Simulation summary

## magnesium zinc oxide (Mg$_2$ZnO$_3$) (Immm), -2% biaxial strain in the (010) plane
PBE results
a-axis lattice constant: 2.968 Å
lattice constant b: 4.353 Å
length of lattice vector c: 8.891 Å
crystal density: 4.683 g/cm³
mean nearest-neighbour distance: 2.087 Å
minimum first-shell distance around O: 2.077 Å

## potassium lithium selenide (K$_5$LiSe$_3$) (P$\bar{6}$2m)
PET-MAD-S 1.6 (machine-learned potential) results
E$_{form}$: -1.20 eV atom⁻¹

## ErNi2Si2 (I4/mmm), +3% biaxial strain in the (100) plane
PBEsol results
average volume per atom: 14.9 Å³/atom
measured: unstrained ErNi2Si2 (I4/mmm): volume 14.84 Å³/atom (295 K, diffraction)

## CuGaO2 (P3m1)
SevenNet-0 (machine-learned potential) results
remark: without LO-TO splitting
maximum zone-center phonon frequency (no LO-TO splitting): 563 cm^-1
measured: CuGaO2 (rhombohedral delafossite, R-3m): highest zone-centre phonon 729 cm⁻¹ (Raman spectroscopy)

## zirconium tungsten molybdenum nitride (ZrWMo$_2$N$_4$) (P2/m), +1.5% uniaxial strain along [010]
PBEsol results
average volume per atom: 10.4 Å³/atom

## ordered TiSi$_{0.5}$Ge$_{0.5}$O$_4$ (Immm)
r2SCAN results
distance from germanium to the furthest atom in its first coordination sphere: 1.906 Å

## Mn2GaAlO5 (P63/mmc)
r2SCAN results
largest on-site spin moment: 4.450 Bohr magnetons

## magnesium aluminum tin oxide (MgAl$_2$SnO$_6$) (P$\bar{3}$m1)
PBE+D3(BJ) results
average volume per atom: 11.3 Å³/atom

## NiAg (P4/mmm)
PET-OMat-S (machine-learned potential) results
E$_{form}$: 0.28 eV atom⁻¹

## SbVC2, sheet
HSEsol results
remark: doubtful
ionization potential (IP): 6.36 eV

## BiSbTe3 (R3m), +1.5% uniaxial strain along [11-20]
PBE+D3(BJ) results
average lateral strain: -0.489 %

## rhenium molybdenum oxide (ReMoO$_6$) (Pmm2)
MACE-MPA-0 (machine-learned potential) results
average volume per atom: 14.0 Å³/atom

## ZrMoCN (P$\bar{3}$m1)
PET-MAD-S 1.6 (machine-learned potential) results
remark: without LO-TO splitting
maximum zone-center phonon frequency (no LO-TO splitting): 630 cm^-1

## ordered Na$_{0.5}$Li$_{0.5}$AuSe (P4mm)
MS2 results
remark: doubtful: it includes the strain energy of another functional's geometry
E$_{form}$: -0.44 eV atom⁻¹

## niobium chromium germanide (NbCrGe) (P3m1)
SevenNet-l3i5 (machine-learned potential) results
remark: doubtful: it relaxed to a cell whose proportions differ from the given one's by over 8%
average volume per atom: 15.7 Å³/atom

## LaTe2 (Pa-3)
r²SCAN+D3(BJ) results
structural energy difference relative to the P4/nmm form: 394.2 meV per atom